{"formula": "CuAl2-type Fe₂B", "xc": "DFT (LDA)", "density of states within about 0.2 eV of the Fermi level [states/eV per atom]": 0.997, "spin polarisation near the Fermi level [%]": 3.97, "largest spin moment on one atom [μB]": 1.431, "experiment": "ordered moment = 1.9 μB (tetragonal CuAl2-type, for Fe)"}
{"formula": "PbS", "case": "(001) film, about 12 Å thick, with Hg for the outermost Pb", "xc": "rVV10", "density of states within about 0.2 eV of the Fermi level [states/eV per atom]": 0.465}
{"formula": "RuCoAl₂", "sg": "P4/mmm", "case": "(110) slab, 4.1 Å thick film", "xc": "DFT (LDA)", "density of states within about 0.2 eV of the Fermi level [states/eV per atom]": 1.479}
{"formula": "HfZrCN", "sg": "P21/m", "case": "(010) surface, 4.9 Å film", "xc": "DFT-PBEsol", "density of states within about 0.2 eV of the Fermi level [states/eV per atom]": 0.420}
{"formula": "PtPdGeSi", "sg": "Pmn2₁", "xc": "DFT-r2SCAN", "density of states within about 0.2 eV of the Fermi level [states/eV per atom]": 0.243}
{"formula": "In2Te3", "sg": "R-3m", "case": "sheet, 2 layers", "xc": "PBE+D3", "density of states within about 0.2 eV of the Fermi level [states/eV per atom]": 0.340}
{"formula": "Pb", "case": "(0001) film, about 12 Å thick, with Na for the outermost Pb", "xc": "DFT-PBEsol", "remark": "doubtful", "density of states within about 0.2 eV of the Fermi level [states/eV per atom]": 0.571}
{"formula": "BiVSe4", "sg": "P2/m", "xc": "PBE+D3(BJ)", "remark": "doubtful: the cell's symmetry or starting geometry may have kept it from a lower structure", "density of states within about 0.2 eV of the Fermi level [states/eV per atom]": 0.534, "spin polarisation near the Fermi level [%]": 46.08, "largest spin moment on one atom [μB]": 0.650}
{"formula": "Ta", "sg": "Im-3m", "case": "(110) slab, 13.9 Å thick film", "xc": "r2SCAN+rVV10", "density of states within about 0.2 eV of the Fermi level [states/eV per atom]": 1.222}
{"formula": "Hf₂TiC₃", "sg": "Immm", "case": "(001) slab, 9.6 Å thick film", "xc": "DFT-PBEsol", "density of states within about 0.2 eV of the Fermi level [states/eV per atom]": 0.257}
{"formula": "PdNiSi", "sg": "P3m1", "case": "(11-20) slab, 4.0 Å thick film", "xc": "DFT-r2SCAN", "density of states within about 0.2 eV of the Fermi level [states/eV per atom]": 0.801}
{"formula": "Ni₂SSe", "sg": "P-6m2", "case": "(11-20) slab, 5.3 Å thick film", "xc": "DFT-PBEsol", "density of states within about 0.2 eV of the Fermi level [states/eV per atom]": 0.753}
{"formula": "ZrWC", "sg": "P3m1", "xc": "DFT-PBE", "density of states within about 0.2 eV of the Fermi level [states/eV per atom]": 0.545, "mean Fermi velocity [10⁵ m/s]": 2.122}
{"formula": "MoReS₂Se₂", "sg": "Cm", "xc": "DFT-PBEsol", "density of states within about 0.2 eV of the Fermi level [states/eV per atom]": 0.412}
{"formula": "Pt₃Au₂Cu", "case": "slab cut parallel to the (100) plane, slab thickness of about 9 Å, indexed in the ordered cell, Au atoms nearest the surface replaced with In", "xc": "DFT-PBEsol", "remark": "doubtful", "density of states within about 0.2 eV of the Fermi level [states/eV per atom]": 0.575}
{"formula": "SiTe₂", "sg": "P-3m1", "case": "atomically thin sheet, 1L", "xc": "DFT (LDA)", "density of states within about 0.2 eV of the Fermi level [states/eV per atom]": 0.448}